Crystal; Space group; Case; Functional; Remark; Result; observed
MoWO6; Amm2; -; PBE; -; "a-axis length 7.409 Å; cell length b 5.567 Å; c-axis length 5.610 Å; D_calc 5.394 g/cm3; average nearest-neighbor distance 1.787 Å; shortest O–X distance (X in the first shell) 1.727 Å"; -
tetragonal caesium superoxide; -; at 2 GPa; revPBE; -; "product of resistivity and electron mean free path in the ab plane 24.13 10⁻¹⁶ Ω m²; ρ0 × λ (∥ c) 8.264 10⁻¹⁶ Ω m²"; -
B2 argentous fluoride; -; -; PBEsol; -; ⟨vF⟩ 1.985 10⁵ m/s; -
Zn2Na; Fd-3m; at 2.5 GPa; PBE; doubtful; average DOS within approximately ±0.2 eV of the Fermi level 0.300 states/eV per atom; -
InAuCs2Br6; I4/mmm; -; MACE-MPA-0 (machine-learned potential); -; cell volume per atom 38.8 Å3/atom; -
InSc4N5; R-3m; -0.75% uniaxial strain along [11-20]; PET-MAD-S 1.6 (machine-learned potential); -; cell volume per atom 11.5 Å3/atom; -
Al2NiLi; Fm-3m; -; MACE-MPA-0 (machine-learned potential); -; cell volume per atom 12.6 Å3/atom; -
TiWO4; Cmmm; +2.4% uniaxial strain along [001], other dimensions held; PBE; -; "average DOS within approximately ±0.2 eV of the Fermi level 0.690 states/eV per atom; strain energy 6.900 meV/atom; uniaxial stress σ (positive in tension) 8.425 GPa"; -
Cu2Na; Fd-3m; -; PBEsol; -; "D_calc 5.512 g/cm3; average nearest-neighbor distance 2.664 Å; a-axis length 7.125 Å; average nearest-neighbor distance at the 6-coordinate Cu site 2.519 Å"; -
MnNa6As3P; P63mc; -; PBE; -; "a-axis length 9.367 Å; c-axis length 7.064 Å"; -
ZrSi2O6; C222; at 3 GPa; PET-OMAD-S (machine-learned potential); -; cell volume per atom 16.6 Å3/atom; -
orthorhombic ZnSiN2; Pna21; -3% uniaxial strain along [001], other dimensions held; LDA; -; effective mass of electrons 0.38 m₀; -
Ni2PtZrSi4; Pm; at 4 GPa; PBEsol; -; cell volume per atom 13.5 Å3/atom; -
BiSbTe3; R3m; -; PBE+D3; doubtful: the gap is so narrow that the bands may be crossed or inverted; calculated band-gap energy 0.09 eV; -
VNa4O4; I-4; -; PET-OMat-S (machine-learned potential); without LO-TO splitting; ω_max(Γ) 752 cm-1; -
Mg4SSeTe2; P-42m; +0.5% biaxial strain in the (001) plane; PBEsol; without LO-TO splitting; ω_max(Γ) 307 cm-1; -
lanthanum yttriate; C2/m; -; r²SCAN; -; "a-axis length 13.58 Å; cell length b 3.836 Å; c-axis length 6.537 Å; D_calc 6.087 g/cm3; average nearest-neighbor distance 2.301 Å; interaxial angle β in the conventional cell 117.9 deg"; -
IrSrBa2O6; Fm-3m; -3% uniaxial strain along [001]; PBE; not the ground state; net magnetization 0.23 μB/atom; -
Al3CuLa; I4mm; -; r²SCAN; -; average DOS within approximately ±0.2 eV of the Fermi level 0.268 states/eV per atom; -
CuNiAl; I4mm; -; MACE-MPA-0 (machine-learned potential); -; bulk modulus K 145 GPa; -
1T-SnSe2; P-3m1; +1.5% uniaxial strain along [11-20], other dimensions held; MACE-MPA-0+D3(BJ) (machine-learned potential); -; "strain energy 1.606 meV/atom; uniaxial stress σ (positive in tension) 1.308 GPa"; -
alpha-VSO5; P4/n; spins ferromagnetic; PBE; -; highest spin magnetic moment among all atomic sites 1.153 Bohr magnetons; -
Al4AsSb3; I-42m; -2.4% biaxial strain in the (001) plane; PBEsol; doubtful; "mean clamped-ion dielectric constant 11.42; direction-averaged n(0) 3.380"; -
cobalt(II) aluminate; Fd-3m; on the lattice of CoNi2O4; LDA; -; highest spin magnetic moment among all atomic sites 2.498 Bohr magnetons; unstrained CoAl2O4 (spinel, Fd-3m): ordered moment 1.9 μB (for Co, 3 K, neutron powder diffraction)